According to PET-OMat-S (machine-learned potential), alpha-quartz beryllium fluoride (P3_121) has a volume of 11.9 Å³ per atom. In the lab, it shows a volume of 11.21 Å³/atom (100 K, diffraction).

According to DFT-LDA, hP12-WB2 (P63/mmc) (-2.4% biaxial strain in the (10-10) plane) has a volume of 8.6 Å³ per atom. When unstrained WB2 (P63/mmc) is measured, the volume is 8.91 Å³/atom (diffraction).

According to HSE06@PBE, HfSiC2 (R3m) has a calculated band gap of 2.07 eV.

According to r2SCAN meta-GGA, cubic niobium carbide has a density of states at the Fermi level of 0.354 states/eV per atom and a mean Fermi velocity of 8.479 10⁵ m/s.

At the MACE-MPA-0 (machine-learned potential) level, CdMnO2 (R-3m) (remark: not the ground state; without LO-TO splitting) shows a top optical phonon of 442 cm⁻¹.

According to WC, CdAg3 (I4/mmm) has a density of states within about 0.2 eV of the Fermi level of 0.262 states/eV per atom and a mean Fermi velocity of 13.99 10⁵ m/s.

According to rev-vdW-DF2, Ge2BiSbTe5 (R3m) (+4.5% shear strain between [11-20] and [0001]) has an energy relative to the unstrained cell of 2.332 meV/atom and a shear stress of 0.456 GPa.

At the DFT-LDA level, TaSi (P6_3/mmc) (under 1.5 GPa) shows a change in volume of -1.098 %.

According to DFT (PBEsol), CdMnS2 (R3m) (remark: not the ground state) has an energy of formation of -0.50 eV per atom.

According to DFT (PBEsol), Mg2SmNd (Fm-3m) has a density of 4.869 g/cm³, a mean distance to the nearest neighbour of 3.362 Å, a lattice constant a of 7.765 Å and a mean distance from the Mg site to its 8 nearest neighbours of 3.362 Å.

According to PET-OMat-S (machine-learned potential), NaCuCl2 (P4/mmm) has an elastic constant C44 of 14.86 GPa.

At the DFT-LDA level, lanthanum yttrium oxide (Cm) (+2% isotropic strain within the (001) plane) shows a volume of 15.0 Å³ per atom.

At the PBE+U level, Y2Co2Al2O9 (Pbam) shows a volume of 12.3 Å³ per atom.

At the LDA+U level, bismuth ferrite (R3c) (+0.5% isotropic strain within the (0001) plane) (remark: not the ground state) shows a net moment of 1.00 μB per atom. When BiFeO3 (perovskite) is measured, the saturation moment per atom is 0.01 μB (in a saturating field, 5 K, weak ferromagnetism of canted antiferromagnet, epitaxial film, SQUID magnetometry).

At the PBE+D3(BJ) level, VW2MoSe8 (P-6m2) shows a volume of 19.7 Å³ per atom.

According to r²SCAN+D3(BJ), Ca4CI4 (I4/mmm) has an energy of formation of -1.28 eV per atom.

According to r²SCAN+rVV10, lutetium tantalate (Pnc2) (remark: doubtful: it relaxed to a cell whose proportions differ from the given one's by over 8%; without LO-TO splitting) has a top optical phonon of 809 cm⁻¹.

According to PBE+D3(BJ), MgCd2SnO4 (Amm2) has a mean electron mass of 0.35 electron masses.

At the B3LYP level, Al4PAs2Sb (R3m) (+1% axial strain in the [0001] direction) shows a calculated smallest direct gap of 1.924 eV.

At the rev-vdW-DF2 level, Zn3PbO4 (R3m) shows a volume of 13.6 Å³ per atom.

According to PET-MAD-S 1.6 (machine-learned potential), ordered Cd0.5Zn0.5Te (P3m1) has a shear modulus (Hill average) of 14.02 GPa, a Young's modulus (Hill average) of 37.81 GPa, an elastic constant C11 of 61.23 GPa, an elastic constant C12 of 31.21 GPa, an elastic constant C13 of 27.37 GPa and an elastic constant C33 of 80.50 GPa.

At the rev-vdW-DF2 level, GeTaCSn (P3m1) shows a density of 8.356 g/cm³, a mean distance to the nearest neighbour of 2.284 Å, a lattice constant a of 3.282 Å, a lattice constant c of 16.38 Å and a mean distance from the Ta site to its first shell of neighbours of 2.441 Å.

According to rev-vdW-DF2, Ge3SSe5 (P3m1) has a density of states within about 0.2 eV of the Fermi level of 0.262 states/eV per atom.

At the r2SCAN meta-GGA level, Mo (Im-3m) shows a volume of 15.7 Å³ per atom. When it is measured, the volume is 15.59 Å³/atom (diffraction).